Calculated properties

Crystal	Symmetry	Case	experiment	Functional	Remark	Highest optical phonon frequency at Γ [cm-1]
ordered Cd0.5Zn0.5O	P3m1	+4.5% biaxial strain in the (0001) plane, other dimensions held	-	DFT (PBE)	without LO-TO splitting	451
ordered Mg0.5Zn0.5O	P-4m2	-	-	DFT (PBEsol)	without LO-TO splitting	603
TaWMo2Se8	P-6m2	-	-	GFN1-xTB (tight binding)	without LO-TO splitting	300
HfSSe	P3m1	-	-	DFT-LDA	without LO-TO splitting	305
Y2Sc5InN8	P4/mmm	-	-	DFT (PBEsol)	without LO-TO splitting	626
ordered Hg0.5Mg0.5O	R3m	-	-	SevenNet-l3i5 (machine-learned potential)	without LO-TO splitting	522
Ba2TiSnO6	Fm-3m	+2.4% biaxial strain in the (001) plane, other dimensions held	-	DFT (PBEsol)	without LO-TO splitting	699
In2Ga2SeTe3	Fmm2	-	-	PET-OMAD-S (machine-learned potential)	without LO-TO splitting	234
ordered InP0.5As0.25Sb0.25	P-42m	-	-	GFN1-xTB (tight binding)	without LO-TO splitting	322
TiCoCuAl	P4mm	-	-	MACE-MPA-0 (machine-learned potential)	doubtful: it relaxed to a cell whose proportions differ from the given one's by over 8%; without LO-TO splitting	304
B2 ScAl	Pm-3m	-1.2% biaxial strain in the (001) plane	-	r2SCAN meta-GGA	doubtful: differences from other cells or methods may come from unequal k-meshes, smearings or other settings; without LO-TO splitting	298
PbSi2N4	Pm	-	-	PET-MAD-S 1.6 (machine-learned potential)	without LO-TO splitting	1011
W3AlC2	P63/mmc	-	-	PET-OMat-S (machine-learned potential)	without LO-TO splitting	640
argutite (GeO2)	-	-	highest zone-centre phonon = 870 cm⁻¹ (rutile, single crystal, B2g, Raman)	DFT (PBE)	without LO-TO splitting	785
ordered Ta0.5Nb0.5N	P4/mmm	-	-	PET-OMat-S (machine-learned potential)	without LO-TO splitting	432
Al2SeS	-	sheet, +2% biaxial strain in its plane	-	DFT (PBEsol)	without LO-TO splitting	464
B1 InN	-	on the lattice of HfN	InN (F-43m): highest zone-centre phonon = 457 cm⁻¹ (film, Raman scattering)	PET-OMat-S (machine-learned potential)	without LO-TO splitting	353
Sc2SeTe2	-	free-standing 2D crystal	-	DFT (PBE)	without LO-TO splitting	257
ZnInPS	R3m	-	-	PET-OMAD-S (machine-learned potential)	without LO-TO splitting	338
wurtzite AlN	P63mc	-	AlN (F-43m): highest zone-centre phonon = 646 cm⁻¹ (film, infrared spectroscopic ellipsometry)	DFT (PBE)	without LO-TO splitting	708
Cd4Zn2S3Se3	P3m1	-	-	Stillinger-Weber (force field)	without LO-TO splitting	423
ordered Zr0.5Ti0.5S2	P-3m1	+2.4% biaxial strain in the (0001) plane, other dimensions held	-	MACE-MPA-0+D3(BJ) (machine-learned potential)	without LO-TO splitting	325
GeSSe	-	free-standing 2D crystal	-	DFT (PBE)	without LO-TO splitting	361
MnCoTe	F-43m	-	-	SevenNet-l3i5 (machine-learned potential)	without LO-TO splitting	235
ordered Hg0.5Zn0.5Te	R3m	-1.2% biaxial strain in the (0001) plane	-	PET-MAD-S 1.6 (machine-learned potential)	without LO-TO splitting	173
ordered PbS0.2Se0.4Te0.4	Imm2	-	-	PET-MAD-S 1.6 (machine-learned potential)	without LO-TO splitting	178
ordered InP0.5As0.5	P3m1	-	-	GFN1-xTB (tight binding)	without LO-TO splitting	342
KSnF3	Pm-3m	-	-	DFT (PBE)	without LO-TO splitting	122
ordered KCl0.5Br0.5	R-3m	-	-	vdW-DF2	without LO-TO splitting	151
HfTaN2	P-6m2	-	-	r2SCAN meta-GGA	without LO-TO splitting	658
PbSi4C5	R3m	-2.4% biaxial strain in the (0001) plane	-	DFT (PBE)	without LO-TO splitting	929
InBiPBr	-	free-standing 2D crystal, +4% biaxial strain in its plane	-	DFT-LDA	without LO-TO splitting	248